Computed values

Calculations on Mo3Ni (#65) with DFT-PBEsol (remark: without LO-TO splitting) yield an ω_max(Γ) of 272 cm⁻¹.
With r2SCAN+D3(BJ)-ATM, we obtain for LaBi2O4Br (P4/mmm) (+1.6% uniaxial strain along [100]) (remark: without LO-TO splitting) an ω_max(Γ) of 511 cm⁻¹.
With DFT-r2SCAN, we obtain for MgHg2Te3 (#156) (remark: without LO-TO splitting) an ω_max(Γ) of 248 cm⁻¹.
Calculations on BeHg3S4 (I-42m) (+1% biaxial strain in the (001) plane, other dimensions held) with PET-OMAD-S (machine-learned potential) (remark: without LO-TO splitting) yield an ω_max(Γ) of 482 cm⁻¹.
With DFT-HSE06, we obtain for TiNiGe (P-6m2) (on the lattice of TiIrGe) (remark: without LO-TO splitting) an ω_max(Γ) of 234 cm⁻¹.
With DFT-PBEsol, we obtain for ZrO2 (P42/nmc) (+4.5% shear strain between [100] and [001]) (remark: without LO-TO splitting) an ω_max(Γ) of 641 cm⁻¹. When unstrained ZrO2 (tetragonal, P42/nmc) is measured, the highest zone-centre phonon is 648 cm⁻¹ (powder, Raman spectroscopy).
Calculations on CuGaSe2 (#6) (under an applied pressure of 0.5 GPa) with r2SCAN+D3(BJ) (remark: without LO-TO splitting) yield an ω_max(Γ) of 269 cm⁻¹. Experiment gives CuGaSe2 (I-42d) at ambient pressure a highest zone-centre phonon of 257 cm⁻¹ (polarised infrared reflectivity).
With PET-OMAD-S (machine-learned potential), we obtain for ordered Sn0.6Ge0.1Si0.3 (#160) (remark: without LO-TO splitting) an ω_max(Γ) of 366 cm⁻¹.
With DFT-PBEsol, we obtain for Ti3CuAl2 (P3m1) (remark: without LO-TO splitting) an ω_max(Γ) of 344 cm⁻¹.
With DFT-r2SCAN, we obtain for La3LuNa4O4 (#107) (remark: without LO-TO splitting) an ω_max(Γ) of 526 cm⁻¹.
Calculations on MnCo (#51) with DFT-r2SCAN (remark: without LO-TO splitting) yield an ω_max(Γ) of 322 cm⁻¹.
Calculations on Na3InP2 (#72) with MACE-MPA-0 (machine-learned potential) (remark: without LO-TO splitting) yield an ω_max(Γ) of 286 cm⁻¹.
With DFT-PBEsol, we obtain for CsAlSeS (#40) (+0.5% uniaxial strain parallel to [001]) (remark: without LO-TO splitting) an ω_max(Γ) of 493 cm⁻¹.
Calculations on Cs2InScS4 (#164) with DFT (LDA) (remark: without LO-TO splitting) yield an ω_max(Γ) of 340 cm⁻¹.
Calculations on Ba2InPO6 (#225) with DFT-HSE06 (remark: without LO-TO splitting) yield an ω_max(Γ) of 770 cm⁻¹.
Calculations on Ti3Cu (#223) with MACE-MPA-0 (machine-learned potential) (remark: without LO-TO splitting) yield an ω_max(Γ) of 270 cm⁻¹.
Calculations on SrAgO2 (#123) with DFT (LDA) (remark: without LO-TO splitting) yield an ω_max(Γ) of 596 cm⁻¹.
With DFT-HSE06, we obtain for Mg2SnS3O (Cm) (remark: without LO-TO splitting) an ω_max(Γ) of 573 cm⁻¹.
With DFT-PBEsol, we obtain for SbTeS (C2/m) (remark: without LO-TO splitting) an ω_max(Γ) of 307 cm⁻¹.
With HSE03, we obtain for Ta4Mo (#166) (remark: without LO-TO splitting) an ω_max(Γ) of 217 cm⁻¹.
With DFT-HSE06, we obtain for LiSrZnF6 (#149) (+1.5% (0001) biaxial strain, out-of-plane dimension fixed) (remark: without LO-TO splitting) an ω_max(Γ) of 437 cm⁻¹.
Calculations on NaZnCl3 (Cmc21) with rVV10 (remark: without LO-TO splitting) yield an ω_max(Γ) of 314 cm⁻¹.
With DFT-PBEsol, we obtain for Hg3S2Se (Pmn21) (remark: without LO-TO splitting) an ω_max(Γ) of 270 cm⁻¹.
With DFT-PBEsol, we obtain for YAu2Ge2 (I4/mmm) (at 9 GPa) (remark: without LO-TO splitting) an ω_max(Γ) of 331 cm⁻¹.
Calculations on CaNi2Si (#166) with PET-OMat-S (machine-learned potential) (remark: without LO-TO splitting) yield an ω_max(Γ) of 376 cm⁻¹.
With DFT-PBEsol, we obtain for InGa3PSb2As (Pmm2) (-2% uniaxial strain along [001]) (remark: without LO-TO splitting) an ω_max(Γ) of 310 cm⁻¹.
With vdW-DF2, we obtain for CsH2N (#8) (+2% equibiaxial strain in (100)) (remark: without LO-TO splitting) an ω_max(Γ) of 3297 cm⁻¹.
With DFT-PBEsol, we obtain for ZnIn2Se4 (#111) (remark: without LO-TO splitting) an ω_max(Γ) of 211 cm⁻¹.
With optB88-vdW, we obtain for VGeAs (I4mm) (on the lattice of NbGeAs) (remark: without LO-TO splitting) an ω_max(Γ) of 200 cm⁻¹.
Calculations on K2MgHfTe4 (#121) with PET-OMAD-S (machine-learned potential) (remark: without LO-TO splitting) yield an ω_max(Γ) of 251 cm⁻¹.
With DFT-r2SCAN, we obtain for MgCdSe2 (P-4m2) (remark: without LO-TO splitting) an ω_max(Γ) of 284 cm⁻¹.
With DFT-PBEsol, we obtain for Y2In2BN5 (R-3m) (remark: without LO-TO splitting) an ω_max(Γ) of 668 cm⁻¹.